- Lu2SbSe3I3 (#8), gap: HSE06, wavelength: 589, thickness: 500: an independent-particle absorption spectrum (r²SCAN, shifted to HSE06's gap) Abbe number 5.3
- hcp titanium: r2SCAN meta-GGA atomic volume 17.3 Å³ per atom [experimental value: volume 17.66 Å³/atom (diffraction)]
- AuICl (Ibam): r²SCAN+rVV10 formation energy per atom -0.22 eV/atom
- VTi3C3N (#221): r2SCAN meta-GGA formation energy per atom -1.13 eV/atom
- SnHf4B2Te (#187): r2SCAN meta-GGA compression modulus 125 GPa
- ScWB2O6 (#148): r2SCAN meta-GGA largest atom-resolved magnetic moment 1.50 μB, saturation magnetic polarisation J_s 0.00 T, energetic preference for ferromagnetism over the lowest-lying alternative ordering -18 meV per magnetic atom
- iron phosphate (#3): r2SCAN meta-GGA total magnetic moment per atom 0.00 μB/atom
- Mn3Fe2O2F8 (P21/c): r²SCAN+U maximum altermagnetic spin splitting 0.26 eV, avg. altermagnetic splitting ΔE_avg 0.068 eV, stabilization energy of the best altermagnetic state over the best non-altermagnetic state 1.2 meV per magnetic atom
- WTi2O7 (#11): a learned potential, on a structure that the potential relaxed and DFT didn't volume after relaxation with a machine-learning interatomic potential instead of DFT 11.70 Å³ per atom, formation energy from a machine-learning potential on its own relaxed structure without DFT relaxation -2.807 eV/atom, ΔE_MLIP vs. competing phases (MLIP-relaxed, not DFT-relaxed) 38 meV/atom
- GdNaCl4 (#2): r2SCAN meta-GGA calculated minimum direct band gap 3.93 eV
- Ti7Be3N9 (#156): r2SCAN meta-GGA calculated band-gap energy 0.00 eV
- CuPt3B (#189): r2SCAN meta-GGA ρ 16.10 g/cm^3, decomposition energy (negative if stable) 43 meV/atom, cohesive energy E_c 5.63 eV/atom, electronic density of states at the Fermi level N(E_F) 0.38 per eV per atom
- GaInPd2 (#14): r2SCAN meta-GGA calculated band-gap energy 0.00 eV
- RhNbGe (#62): r2SCAN meta-GGA atomic volume 15.4 Å³ per atom
- sodium tetrafluoroborate (#180): r2SCAN meta-GGA shear modulus G 15.4 GPa, E-modulus 39 GPa
- potassium ruthenate (#12): r2SCAN meta-GGA atomic volume 17.8 Å³ per atom
- Re2LaB2 (#139): r2SCAN meta-GGA ρ 10.31 g/cm^3, decomposition energy (negative if stable) 100 meV/atom, cohesive energy E_c 6.54 eV/atom, electronic density of states at the Fermi level N(E_F) 0.41 per eV per atom
- Zn2BeMoN4 (Pmn21): HSE06 hybrid DFT atomic volume 10.9 Å³ per atom
- rocksalt tantalum carbide (#225): r²SCAN+rVV10 total magnetic moment per atom 0.00 μB/atom
- KCu2VSe4 (Ama2): r2SCAN meta-GGA atomic volume 24.8 Å³ per atom [experimental value: volume 24.37 Å³/atom (293 K, diffraction)]
- pentalithium gallate (#59): r2SCAN meta-GGA formation energy per atom -2.09 eV/atom
- NiCdF5 (#2): r²SCAN+U atomic volume 12.7 Å³ per atom
- MnLiN (#129): r²SCAN+rVV10 formation energy per atom -0.57 eV/atom
- sodium triborate (#9): r2SCAN meta-GGA compression modulus 52 GPa